First-principles data

compound & symmetry & system & theory & remark & result & experiment \\
\hline
SrCa$_{26}$(O$_2$)$_{27}$ & I4/mmm, tetragonal & - & DFT-HSE06 & - & theoretical band gap 5.0 eV & - \\
cubic boron arsenide & - & - & DFT-HSE06 & - & theoretical band gap 1.8 eV & band gap = 1.83 eV (zincblende, single crystal, UV-Vis transmission) \\
brownmillerite-type Sr$_2$In$_2$O$_5$ & - & - & DD-RSH-CAM with spin-orbit coupling & - & theoretical excess of the least direct gap over the band gap by DD-RSH-CAM 0.00 eV & - \\
MgTiPt$_2$ & Fm$\bar{3}$m, cubic & - & DFT-r2SCAN & - & net magnetic moment 0.0 μB per atom & - \\
Zr$_3$Ta$_2$C$_5$ & R$\bar{3}$m, rhombohedral & Al in an interstitial position (Al$_{i}$) & DFT-r2SCAN & - & binding energy of one added Al atom -5.96 eV; voltage for one added Al atom -1.99 V; volume that one added Al atom takes up 19.9 Å³; change of the cell's net moment with one Al atom added 0.00 μB & - \\
triclinic tungsten trioxide & P$\bar{1}$, triclinic & start: r²SCAN & G₀W₀@r²SCAN & - & least direct gap by G0W0 from r2SCAN 3.21 eV; excess of the least direct gap over the band gap by G0W0 from r2SCAN 0.00 eV & band gap = 2.6 eV (δ (triclinic), before transition to ε phase near -40 C) \\
HfTi4N6 & Cmcm & dilute C solute & DFT (LDA) & - & heat of solution of C on N's site 2.50 eV; heat of solution of C on N's site at saturation 2.93 eV; change of volume by one atom of C on N's site 1.0 Å³ & - \\
CsCl-type RhGa & - & - & revTPSS & - & volume 13 Å³ per atom & volume = 13.55 Å³/atom (diffraction) \\
spinel ZnFeCrO$_4$ & Imma, orthorhombic & (103) face & r²SCAN+U & may be polar & surface energy 1.6 J/m² & - \\
Ti$_5$WC$_6$ & C2/m, monoclinic & (131) face & RPBE & - & adsorption energy of whole H2O in RPBE -0.26 eV & - \\
ScMgAl$_2$ & P4/mmm, tetragonal & (111) face & DFT-r2SCAN & - & surface energy 1.4 J/m² & - \\
Y$_2$Pt$_2$In & P4/mbm, tetragonal & - & DFT-r2SCAN & - & net magnetic moment 0.0 μB per atom & - \\
LiPt$_7$ & Fm$\bar{3}$m, cubic & neutral missing Pt atom (v$_{Pt}$), Pt-rich growth conditions & DFT (LDA) & - & formation energy 1.3 eV & - \\
ThIr$_3$ & Pm$\bar{3}$m, cubic & (111) face & RPA, on RPBE's structures & - & adsorption energy of CO in the RPA -1.89 eV & - \\
lead sesquioxide & P2$_1$/c, monoclinic & - & DFT-HSE06 & - & theoretical band gap 2.0 eV & - \\
MgRh$_3$ & Pm$\bar{3}$m, cubic & (111) face & DFT-r2SCAN & - & work function 4.5 eV & - \\
DyPd4As3 & P4/mmm & - & DFT-r2SCAN & - & formation energy -0.6 eV per atom & - \\
CaAu$_2$O$_4$ & I4$_1$/a, tetragonal & - & DFT-r2SCAN & - & electronic permittivity by r2SCAN 6.12 & - \\
ZrReFe & Amm2, orthorhombic & - & r²SCAN+rVV10 & - & volume 16 Å³ per atom & - \\
La$_4$Si$_2$I & R$\bar{3}$m, rhombohedral & without spin polarization & r²SCAN+rVV10 & - & formation energy -0.8 eV per atom & - \\
Cu$_2$Al$_2$Se$_3$S & C2, monoclinic & - & DFT-HSE06 & - & theoretical least direct gap 2.51 eV; theoretical band gap with spin-orbit coupling 2.48 eV & - \\
melilite-type strontium magnesium disilicate & - & - & DD-r²SCANH with spin-orbit coupling & - & excess of the least direct gap over the band gap by DD-r2SCANH 0.31 eV & - \\
BaSrZrNbO$_6$ & F$\bar{4}$3m, cubic & - & DFT-r2SCAN & - & bulk modulus 175 GPa & - \\
TlCuHfSe$_3$ & Pnma, orthorhombic & - & r²SCAN+rVV10 & - & density 7.83 g/cm³; energy above competing phases 9 meV/atom; cohesive energy 4.53 eV/atom & - \\